tetragonal AcNbO$_4$(001) in I4$_1$/a
functional: r2SCAN+rVV10
ionization energy: 6.87 eV

orthorhombic Ir$_3$In$_6$Te(100) in Fmm2
functional: r²SCAN
remark: on (100), C next to Ir, O to In
r2SCAN activation energy for CO$_2$ dissociation from the gas phase: 0.34 eV
dissociation barrier of adsorbed CO$_2$ (r2SCAN): 0.68 eV
r2SCAN TS energy for CO$_2$ dissociation relative to the gas-phase molecule and clean surface: 0.34 eV
E$_{FS}$(CO$_2$ dissociation, adjacent fragments, r²SCAN): -0.84 eV

triclinic Cs$_2$TeBr$_2$F$_4$ in P$\bar{1}$
functional: r²SCAN
net magnetic moment μ: 0.00 μB per atom

tetragonal ZnGa$_2$GeP$_4$ in I$\bar{4}$2m
functional: r²SCAN
E$_f$: -0.41 eV/atom

Si9O2N6 in P21
functional: r²SCAN
bulk modulus K: 141 GPa

sphalerite (ZnS), P-on-S substitution
functional: r2SCAN, against HSE06's band edges
acceptor ionization energy: 1.13 eV
depth of the defect's deepest level from the nearer band edge: 1.13 eV
acceptor-related emission peak energy: 1.88 eV

inverse spinel MgFe$_2$O$_4$ in Imma
functional: r²SCAN
mass per unit volume: 4.57 g/cm3
E$_{compound}$ − E$_{competing}$ phases: -20 meV/atom
E$_{coh}$ per atom: 5.28 eV/atom
expt.: MgFe2O4 (magnesioferrite, Fd-3m): density 4.51 g/cm³ (X-ray density, X-ray cell)

orthorhombic Nd$_2$Se$_3$ in Fddd
functional: r²SCAN
E$_f$: -2.16 eV/atom
expt.: Nd2Se3 (I-43d): formation enthalpy -225 kcal/mol (298 K)

trigonal Zr$_{19}$VSb$_{12}$N$_3$Te in P312
functional: r²SCAN
maximum atomic magnetic moment μ$_{max}$: 1.82 Bohr magnetons
magnetization: 0.00 T
magnitude of the spin polarisation of the Fermi-level density of states: 0.00 %
energy by which FM order is favored over the best competing order: -19.4 meV per magnetic atom

rhombohedral NaNbTeO$_6$ in R3, O-site vacancy
functional: the study of a defect in HSE06 (with r2SCAN's lattice and size correction)
donor level below the CBM (HSE06): 1.80 eV
HSE06 energy separation between the deepest anion vacancy level and the nearer band edge: 1.80 eV

rhombohedral CsSbO$_3$ in R$\bar{3}$
functional: r2SCAN+rVV10
elastic shear modulus: 28 GPa
Young's modulus: 70 GPa

SrBr2 in Pa-3, (100) surface
functional: r2SCAN+rVV10
γ$_{surf}$: 0.36 J m-2

tetragonal Ta$_5$IrGa$_2$ in I4/mcm
functional: r²SCAN
average volume per atom: 16.9 Å^3/atom

monoclinic LiCa$_6$Mg$_4$ScS$_{12}$ in C2
functional: r2SCAN+rVV10
average volume per atom: 20.1 Å^3/atom

monoclinic Sr$_2$Ca$_7$N$_6$ in Cm
functional: r²SCAN
E$_f$: -0.86 eV/atom

tetragonal Li$_3$Mg$_2$Zn$_2$NbS$_8$(111) in P$\bar{4}$
functional: r²SCAN
γ$_{surf}$: 0.47 J m-2

orthorhombic Al$_2$Te$_3$(100) in Cmc2$_1$
functional: r²SCAN
γ$_{surf}$: 0.22 J m-2

orthorhombic Mn$_2$CrMo$_2$O$_{12}$ in Pbcn
functional: HSE
theoretical band-gap energy: 2.25 eV

tetragonal Cs$_2$Ca$_6$Au$_2$PbSb$_3$ in P4mm
functional: r2SCAN+rVV10
bulk modulus K: 27 GPa

GeTa2O6 in Cc
functional: r²SCAN
E$_f$: -2.68 eV/atom

MgFeIr2 in Fm-3m, (110) surface
functional: r²SCAN
E$_{vac}$ − E$_F$: 4.56 eV

tetragonal CaSb$_2$O$_4$ in P4$_2$/mbc
functional: r2SCAN+rVV10
net magnetic moment μ: 0.00 μB per atom

rhombohedral Cs$_{16}$Ag$_7$Bi$_8$GaBr$_{48}$ in R$\bar{3}$
functional: HSEsol
E$_f$: -1.24 eV/atom

Sr4BiSe2I in I4/mmm
functional: HSEsol
theoretical band-gap energy: 1.43 eV

trigonal Ru$_9$Rh$_6$PdAu$_8$ in P31m
functional: r²SCAN
elastic shear modulus: 60 GPa
Young's modulus: 164 GPa

monoclinic Li$_2$ZnGeO$_4$ in Pc
functional: r²SCAN
E$_f$: -2.04 eV/atom

hexagonal Ba$_3$Th$_3$MoSb$_2$(11$\bar{2}$0) in P$\bar{6}$2m
functional: GGA-PBEsol
γ$_{surf}$: 0.61 J m-2

triclinic (C$_{16}$H$_{17}$ONTe)(C$_{16}$H$_{17}$O$_2$N) in P1
functional: r2SCAN+D4
average volume per atom: 9.5 Å^3/atom

SnS in Pnma
functional: HSE06+D3
average volume per atom: 22.9 Å^3/atom
expt.: volume 24.54 Å³/atom (diffraction)

tetragonal YBiTe in P4/nmm
functional: r²SCAN
bulk modulus K: 60 GPa

CuNbO3 in C2/m, (11-1) surface
functional: r2SCAN+U
ionization energy: 5.82 eV

cubic La$_3$Pt$_3$Bi$_4$ in I$\bar{4}$3d
functional: r2SCAN+rVV10
bulk modulus K: 84 GPa